DFT results

1. (10-10)-oriented hexagonal AgCl surface (P63mc), slab thickness = 3.6 Å: HSE06@PBE calculated band gap Eg 3.30 eV; vs experimental value: bulk AgCl (rock-salt, Fm-3m): band gap = 3.2 eV (300 K, indirect)
2. WSeTe (P-3m1), sheet, 1 layer: rVV10 calculated band gap Eg 1.31 eV
3. LiI, (110)-oriented film, t ≈ 11 Å, outermost I atoms replaced with Cl: PBEsol calculated band gap Eg 2.96 eV
4. monoclinic In2Ga2AlAs5 (Cm): PBEsol calculated band gap Eg 0.25 eV
5. Cu, (110)-oriented film, t ≈ 8 Å, outermost Cu atoms replaced with Pd: PBEsol calculated band gap Eg 0.00 eV
6. ZnS2 (Pa-3), (001) surface, 6.0 Å film: HSE06@PBE calculated band gap Eg 2.50 eV; vs experimental value: bulk ZnS2 (Pa-3): band gap = 2.7 eV
7. (11-20)-oriented trigonal InGaAlAs3 surface (P3m1), slab thickness = 6.2 Å: HSEsol calculated band gap Eg 0.87 eV
8. (010)-oriented monoclinic TaNbAs4 surface (Cm), slab thickness = 10.1 Å: LDA calculated band gap Eg 0.00 eV
9. (11-20)-oriented rhombohedral MgZn3O4 surface (R-3m), slab thickness = 7.6 Å: PBE calculated band gap Eg 0.16 eV; vs experimental value: Mg0.25Zn0.75O (alloy, wurtzite, P63mc): band gap = 3.8 eV (film, 300 K, optical absorption)
10. tetragonal SnO, two-dimensional structure, thickness of 4 layers: LDA calculated band gap Eg 0.24 eV; vs experimental value: SnO (P4/nmm): optical gap = 4.2 eV (nanostructure, 1 layer, electron energy-loss onset)
11. tetragonal CdCl2 (P-4m2), two-dimensional structure, 1-layer slab: PBE+D3(BJ) calculated band gap Eg 3.65 eV; vs experimental value: bulk CdCl2 (R-3m): band gap = 6.4 eV (single crystal, near-normal-incidence reflectance)
12. trigonal PtS2 (P-3m1), two-dimensional structure, thickness of 3 layers: HSE06 calculated band gap Eg 1.10 eV; vs experimental value: PtS2 (P-3m1): optical gap = 1.6 eV (nanostructure, 1 layer)
13. (110)-oriented tetragonal RuCuAl2 surface (P4/mmm), slab thickness = 10.7 Å: LDA calculated band gap Eg 0.00 eV
14. monoclinic Ga4Se3S (Cm), two-dimensional structure, 1-layer slab: rev-vdW-DF2 calculated band gap Eg 1.99 eV
15. Ga2PAs (Pmn21): HSE06@PBE calculated band gap Eg 1.91 eV; vs experimental value: Ga2PAs (alloy, F-43m): band gap = 2.0 eV (300 K)
16. (11-20)-oriented trigonal MgZnO2 surface (P3m1), slab thickness = 6.6 Å: PBE+D3(BJ) calculated band gap Eg 2.23 eV; vs experimental value: Mg0.5Zn0.5O (alloy): band gap = 4.5 eV (film)